{"compound": "ordered MgSn0.25Ge0.25Si0.5O3", "space_group": "No. 1", "system": "(100) in-plane biaxial strain of -1%", "method": "PBEsol", "volume [Å³/atom]": 11.8}
{"compound": "Au3In2Ag", "space_group": "No. 12", "method": "rev-vdW-DF2", "volume [Å³/atom]": 20.0}
{"compound": "NbV", "space_group": "Cmmm", "system": "+1.2% biaxial strain in the (010) plane", "method": "MACE-MPA-0 (machine-learned potential)", "volume [Å³/atom]": 16.1}
{"compound": "WSSe", "space_group": "No. 187", "system": "4.5 GPa", "method": "PET-OMAD-S+D3(BJ) (machine-learned potential)", "volume [Å³/atom]": 16.8}
{"compound": "CrAlB3", "space_group": "No. 8", "system": "(001) in-plane biaxial strain of -1%", "method": "PBE", "volume [Å³/atom]": 9.0}
{"compound": "Li2PbNAs", "space_group": "No. 123", "method": "RPBE", "volume [Å³/atom]": 17.5}
{"compound": "MnCo3", "space_group": "No. 12", "method": "MEAM (force field)", "volume [Å³/atom]": 11.2}
{"compound": "pyrochlore La2Ti2O7", "space_group": "Fd-3m", "method": "PET-MAD-S 1.6+D3(BJ) (machine-learned potential)", "volume [Å³/atom]": 12.8, "measured": "La2Ti2O7 (P21): volume = 12.65 Å³/atom (diffraction)"}
{"compound": "Co6AuGe4", "space_group": "No. 166", "method": "PBE", "volume [Å³/atom]": 12.8}
{"compound": "ordered Ga0.5In1.5O3", "space_group": "No. 146", "method": "LDA", "volume [Å³/atom]": 11.7}
{"compound": "vacancy-ordered double perovskite Cs2TeCl6", "space_group": "Fm-3m", "system": "-1.5% uniaxial strain along [110]", "method": "PBEsol", "volume [Å³/atom]": 31.4, "measured": "unstrained Cs2TeCl6 (Fm-3m): volume = 31.65 Å³/atom (diffraction)"}
{"compound": "zinc-blende CdTe", "space_group": "F-43m", "method": "PET-OMAD-S+D3(BJ) (machine-learned potential)", "volume [Å³/atom]": 33.0, "measured": "volume = 34.01 Å³/atom (diffraction)"}
{"compound": "BaSr2Nb3O9", "space_group": "No. 123", "system": "(001) in-plane biaxial strain of -0.75%", "method": "PBEsol", "volume [Å³/atom]": 13.0}
{"compound": "Sc3YIn2Ga3As9", "space_group": "P31m", "method": "PBEsol", "volume [Å³/atom]": 20.7}
{"compound": "purple plague (AuAl2)", "space_group": "Fm-3m", "system": "-0.5% uniaxial strain along [111]", "method": "r2SCAN", "volume [Å³/atom]": 18.1, "measured": "unstrained AuAl2 (Fm-3m): volume = 18.00 Å³/atom (diffraction)"}
{"compound": "Hf2Nb2TiC5", "space_group": "I4mm", "method": "SCAN", "volume [Å³/atom]": 11.4}
{"compound": "Hg2ZnS2Se", "space_group": "No. 156", "system": "-3% uniaxial strain parallel to [1-100]", "method": "r2SCAN+rVV10", "volume [Å³/atom]": 24.2}
{"compound": "RuSe2", "space_group": "No. 58", "method": "PBEsol", "volume [Å³/atom]": 18.0, "measured": "RuSe2 (Pa-3): volume = 17.41 Å³/atom (diffraction)"}
{"compound": "Hf2TiGeO8", "space_group": "P2", "system": "+1.5% uniaxial strain along [001]", "method": "PET-MAD-S 1.6 (machine-learned potential)", "volume [Å³/atom]": 12.5}
{"compound": "NbWTi2O8", "space_group": "Cm", "system": "+0.5% biaxial strain in the (001) plane", "method": "CHGNet 0.3.0 (machine-learned potential)", "volume [Å³/atom]": 13.6}
{"compound": "Cs2ZnS2", "space_group": "Ibam", "system": "+4.5% biaxial strain in the (001) plane", "method": "SevenNet-l3i5 (machine-learned potential)", "volume [Å³/atom]": 36.0}
{"compound": "NaInF4", "space_group": "No. 166", "method": "PBEsol", "volume [Å³/atom]": 12.8}
{"compound": "Hf2ZrNb2N5", "space_group": "No. 107", "system": "(100) in-plane biaxial strain of +0.8%", "method": "PET-MAD-S 1.6 (machine-learned potential)", "volume [Å³/atom]": 11.5}
{"compound": "Hf2FeNi3", "space_group": "No. 194", "method": "PBE", "volume [Å³/atom]": 13.7}
{"compound": "Ga2AlP2Sb", "space_group": "No. 156", "method": "PBEsol", "volume [Å³/atom]": 22.9}
{"compound": "Nb2CrN3", "space_group": "P-6m2", "method": "r2SCAN", "volume [Å³/atom]": 10.0}
{"compound": "TaCrN2", "space_group": "No. 174", "method": "MACE-MPA-0 (machine-learned potential)", "volume [Å³/atom]": 10.0}
{"compound": "CdZrO2Se", "space_group": "No. 123", "method": "PBEsol", "volume [Å³/atom]": 18.1}
{"compound": "Ga2NAs", "space_group": "No. 156", "method": "PBE", "volume [Å³/atom]": 17.4}
{"compound": "Bi2Te2ClI", "space_group": "P3m1", "method": "optB88-vdW", "volume [Å³/atom]": 36.5}
{"compound": "Mn2As", "space_group": "No. 129", "method": "LDA", "volume [Å³/atom]": 12.2}
{"compound": "CuPt-type In0.5Ga0.5P", "system": "(0001) in-plane biaxial strain of +2%", "method": "PBE", "volume [Å³/atom]": 24.3}